Simulation summary

hexagonal MgCdSe2 [P63mc, no. 186]; PET-OMAD-S (machine-learned potential); volume: 27.2 A^3/atom
chalcopyrite CuInSe2 [I-42d]; LDA; volume: 24.1 A^3/atom; vs measured: volume = 24.29 Å³/atom (diffraction)
tetragonal Ru2HgSi [P4/mmm, no. 123]; GGA-PBE; volume: 15.1 A^3/atom
tetragonal Hf2Cd [I4/mmm, no. 139]; GGA-PBE; volume: 22.0 A^3/atom
rhombohedral NaLiTa2O6 [R3, no. 146]; GGA-PBEsol; volume: 11.3 A^3/atom
cubic K [Im-3m, no. 229]; PET-OMat-S (machine-learned potential); volume: 72.9 A^3/atom; vs measured: volume = 72.23 Å³/atom (78 K, diffraction)
Ti3W2Si3 [P63/mcm]; PET-MAD-S 1.6 (machine-learned potential); volume: 15.1 A^3/atom
tetragonal PtGe4 [P4/nbm, no. 125]; rev-vdW-DF2; volume: 19.0 A^3/atom
orthorhombic Mg6SiSnGe [Imm2, no. 44]; PET-MAD-S 1.6 (machine-learned potential); volume: 22.7 A^3/atom
NbAs [I41md]; GGA-PBE; volume: 17.9 A^3/atom; vs measured: volume = 17.39 Å³/atom (diffraction)
CsCl-type RuSi [Pm-3m]; GGA-PBE; volume: 12.6 A^3/atom
rocksalt ZnSe; PET-OMat-S (machine-learned potential); volume: 19.5 A^3/atom; vs measured: ZnSe (F-43m): volume = 22.55 Å³/atom (diffraction)